Computed values

Crystal & Symmetry & Case & Functional & Remark & Result & experiment \\
\hline
ScNi4Au & F-43m & +3.6% uniaxial strain along [111] & PET-MAD-S 1.6 (machine-learned potential) & - & total energy per atom referenced to zero strain 10.43 meV atom⁻¹; σ (uniaxial, tension positive) 7.138 GPa & - \\
rhombohedral MgHfN$_2$ & R$\bar{3}$m & in the unit cell of MgTiN$_2$ & hybrid DFT (HSE06) & - & calculated direct band gap 2.983 eV & - \\
monoclinic Zr$_3$TaSi$_4$ & Pm & - & DFT (r2SCAN) & - & ⟨d⟩ from the Ta site to its 7 NNs 2.716 angstrom & - \\
L10 FeCo & P4/mmm & - & PBEsol+SOC & - & D(E) averaged from about 0.4 eV below to about 0.4 eV above E$_F$ 0.895 states/eV per atom; largest single-site spin moment (m$_{max}$) 2.752 Bohr magnetons; maximum absolute local orbital moment 0.070 Bohr magnetons & FeCo (Pm-3m): ordered moment 2.9 μB (for Fe, ordered alloy, neutron diffraction and magnetometer) \\
cubic Nb$_4$Rh$_4$Sn$_3$Sb & P$\bar{4}$3m & -1% (111) biaxial strain & HSE03 & - & mean atomic volume 19.1 Å3/atom & - \\
Ag2ZnSnS4 & Pc & - & DFT (r2SCAN) & without LO-TO splitting & ω$_{max}$(Γ) 352 cm-1 & - \\
tetragonal Au$_2$Nb$_3$ & I4/mmm & at 3 GPa & DFT-PBEsol & - & mean atomic volume 17.2 Å3/atom & Au2Nb3 (I4/mmm) at ambient pressure: volume 17.34 Å³/atom (diffraction) \\
trigonal barium metatantalate (BaTa$_2$O$_6$) & P$\bar{3}$1m & (0001) in-plane biaxial strain of +1.6%, no out-of-plane cell relaxation & mBJ & - & calculated direct band gap 5.586 eV & unstrained BaTa2O6 (tetragonal, P4/mbm): band gap 3.8 eV \\
Cu2ZnSnSe4 & I-42m & - & vdW-DF-C09 & - & min. optical phonon freq. at Γ (imag. as negative) 51.31 cm-1 & - \\
rhombohedral Al$_8$PAs$_5$Sb$_2$ & R3m & - & DFT (r2SCAN) & - & mean atomic volume 24.1 Å3/atom & - \\
tetragonal Mg$_2$Mn$_2$SeTe$_3$ & P$\bar{4}$m2 & in the unit cell of Mg$_2$Zn$_2$SeTe$_3$ & hybrid DFT (HSE06) & - & min. optical phonon freq. at Γ (imag. as negative) 37.24 cm-1 & - \\
L12 TiRh$_3$ & - & +3% uniaxial strain parallel to [111] & BLYP & - & D(E) averaged from about 0.2 eV below to about 0.2 eV above E$_F$ 1.052 states/eV per atom; average Fermi velocity 3.685 10⁵ m/s; total energy per atom referenced to zero strain 13.14 meV atom⁻¹; σ (uniaxial, tension positive) 9.152 GPa & - \\